Simulation summary

We ran HSE06 on GaAlS2Se [Cm, #8] ((100) in-plane biaxial strain of -0.5%) and found that its lowest optical phonon frequency at Γ (imaginary shown as negative) is 88.96 cm-1.

We ran rev-vdW-DF2 on Nb6IrNi [Pm-3, #200] and found that its E_f is -0.2 eV per atom.

When cristobalite-type GeO2 [P41212, #92] (uniaxial strain ∥ [100]: +1.5%) is calculated with HISS, the V/N is 16 Å3/atom. In the lab, unstrained GeO2 (P42/mnm) shows a volume of 9.21 Å³/atom (diffraction).

We ran evGW0@PBEsol on ordered TlInBr0.5Cl2.5 [P1, #1] and found that its computed E_gap is 3.2 eV.

When CsK2YNb2O8 [P-3m1] is calculated with PBEsol, the E_f is -2.7 eV per atom.

When ZrMoC [P31m] (on the lattice of TiMoC) is calculated with HSE06, the electronic density of states near the Fermi level (within about 0.2 eV) is 0.393 states/eV per atom.

When Sr2TeI2 [P-3m1, #164] is calculated with optB88-vdW, the E_f is -2.0 eV per atom.

We ran PBEsol on B3 MgSe ((111) in-plane biaxial strain of -1.2%) and found that its ε_s is 7.

When ordered Hf0.5Ti0.5NbC2 [P2/m, #10] is calculated with PET-OMat-S (machine-learned potential), the E_f is -0.7 eV per atom.

We ran HSE06 on KNbO3 [Amm2, #38] ((010) in-plane biaxial strain of +1.6%) and found that its computed E_gap is 3.4 eV.

When HfTaSeTe3 [P1, #1] is calculated with rVV10, the electronic density of states near the Fermi level (within about 0.4 eV) is 0.523 states/eV per atom and the max. Γ phonon freq. (computed cell) is 200.9 cm-1.

When ordered Rb0.5K1.5ZnAsH [Pm, #6] (uniaxial strain ∥ [001]: -2.4%) is calculated with M06-SX, the computed minimum direct energy gap is 2.537 eV.